Simulation summary

crystal & space group & system & functional & remark & result & experiment \\
\hline
gray antimony (Sb) & - & (0001) facet, 7.4 Å film & GGA-PBE & doubtful & density of states within about 0.2 eV of the Fermi level 0.091 states/eV per atom & - \\
CaCuAlSb2 & P3m1 & (11-20) surface, 8.8 Å film & GGA-PBE & - & ionization energy 3.77 eV & - \\
tetragonal HfTa$_{2}$C$_{3}$(001) surface & I4/mmm & 6.7 Å film & r²SCAN & - & surface energy 1.74 J/m2 & - \\
L12 Ag$_{3}$In & - & - & r²SCAN & - & volume 18.4 Å³/atom & volume = 17.79 Å³/atom (diffraction) \\
hcp Ru & P63/mmc & (0001) surface, 8.5 Å film & WC & - & work function 5.34 eV & work function = 5.52 eV (single crystal, (0001) face, photoemission) \\
Pd4Ni2Ge3 & Amm2 & - & MACE-MPA-0 (machine-learned potential) & - & formation energy -0.47 eV/atom & - \\
HfTi3 & - & (0001) film, about 9 Å thick, with Al for the outermost Hf & GGA-PBEsol & - & density of states within about 0.2 eV of the Fermi level 1.424 states/eV per atom; spin polarisation near the Fermi level -4.25 %; largest spin moment on one atom 0.344 μB & - \\
tetragonal TiAg & P4/nmm & neutral $\mathrm{Ti_{i}}$, 32-atom cell, Ag-rich & r²SCAN & doubtful: it includes the strain energy of another functional's geometry & formation energy 5.24 eV & - \\
trigonal BaCd$_{2}$P$_{2}$(10$\bar{1}$1) surface & P$\bar{3}$m1 & 6.9 Å film & LAK & - & ionization energy 3.78 eV & - \\
rock-salt LiCl(110) surface & Fm$\bar{3}$m & 9.1 Å film & PBE+D3(BJ) & doubtful: it includes the strain energy of another functional's geometry & surface energy 0.53 J/m2 & - \\
monoclinic Ti$_{2}$Mo$_{3}$(100) surface & C2/m & 12.7 Å film & GGA-PBE & doubtful: it includes the strain energy of another functional's geometry & surface energy 2.30 J/m2 & - \\
AlBN2 & Amm2 & - & rev-vdW-DF2 & - & volume 10.7 Å³/atom & - \\
Pd3B & Pnma & - & GGA-PBEsol & - & volume 12.4 Å³/atom & volume = 12.49 Å³/atom (diffraction) \\
WTa2Al9 & Fmmm & - & r²SCAN & - & volume 15.4 Å³/atom & - \\
monoclinic CrF$_{2}$(010) surface & P2$_{1}$/c & 9.3 Å film & PBE+U & - & electron affinity 4.05 eV & - \\
Cr$_{2}$BrCl$_{5}$ & - & 2D sheet & SCAN & doubtful: it includes the strain energy of another functional's geometry & formation energy -1.49 eV/atom & - \\
rhombohedral Li$_{2}$NbBiO$_{6}$(11$\bar{2}$0) surface & R$\bar{3}$ & 7.8 Å film & HSE06@PBE & - & electron affinity 5.80 eV & - \\
Sb4Se3Te3 & Cm & - & r2SCAN+D3(BJ) & - & volume 29.9 Å³/atom & - \\
hexagonal Na$_{3}$Sb(0001) surface & P6$_{3}$/mmc & 19.1 Å film & PBE+D3 & - & theoretical band gap 0.61 eV & Na3Sb (hexagonal, P63/mmc): band gap = 1.1 eV (n-type photocathode) \\
tetragonal TiRuIrAl & P4mm & - & r2SCAN+rVV10 & - & theoretical band gap 0.00 eV & - \\
tetragonal KNi$_{2}$Se$_{2}$(100) surface & I4/mmm & 7.8 Å film & GGA-PBEsol & - & mean distance to the nearest neighbour 2.496 Å; distance between the film's outermost nuclei 6.261 Å; shortest distance between two atoms 2.234 Å & - \\
anti-CdI2-type Ti$_{2}$O(10$\bar{1}$0) surface & - & 7.7 Å film & GGA-PBE & doubtful: it includes the strain energy of another functional's geometry & surface energy 2.62 J/m2 & - \\
rhombohedral SnSiC$_{2}$(11$\bar{2}$0) surface & R3m & 6.7 Å film & PET-OMat-S (machine-learned potential) & - & surface energy 1.77 J/m2 & - \\
monoclinic Bi$_{3}$SbSeTe$_{5}$ & Cm & 2D sheet, 1 layer & PBE+D3(BJ) & doubtful & ionization energy 5.17 eV & - \\
diamond cubic Sn & - & neutral $\mathrm{Cu_{i}}$, 32-atom cell & vdW-DF2 & - & density of states within about 0.4 eV of the Fermi level 0.203 states/eV per atom & - \\
monoclinic InGa$_{4}$As$_{3}$Sb$_{2}$(010) surface & Cm & 6.3 Å film & GGA-PBEsol & - & surface energy 0.61 J/m2 & - \\
trigonal HfNbS$_{4}$ & P$\bar{3}$m1 & neutral $\mathrm{V_{S}}$ (next to 3 Hf), 24-atom cell, from the pure elements & r²SCAN & doubtful: it includes the strain energy of another functional's geometry & formation energy 3.90 eV & - \\
tetragonal Be$_{3}$B$_{2}$O$_{6}$ & P4$_{2}$/mnm & - & MACE-MPA-0 (machine-learned potential) & - & elastic Debye temperature 1021 K & - \\
Zr4CN3 & C2/m & neutral Zr vacancy (next to 2 C and 4 N), 32-atom cell, from the pure elements & r²SCAN & - & formation energy 5.75 eV & - \\
t-ZrO$_{2}$(100) surface & - & 7.2 Å film & GGA-PBE & doubtful: it includes the strain energy of another functional's geometry & surface energy 0.89 J/m2 & ZrO2 (tetragonal, P42/nmc): mean surface energy = 0.9 J/m² (powder, nanostructure, surface enthalpy, nanocrystalline, area from XRD crystallite size, oxide melt solution calorimetry) \\
trigonal InGaSe$_{2}$ & P$\bar{3}$m1 & 2D sheet, 4 layers & PBE0@PBE & - & theoretical band gap 1.89 eV & - \\
BiCl3 & Pm-3m & - & PET-MAD-S 1.6 (machine-learned potential) & - & volume 39.4 Å³/atom & BiCl3 (Pna21): volume = 27.58 Å³/atom (diffraction) \\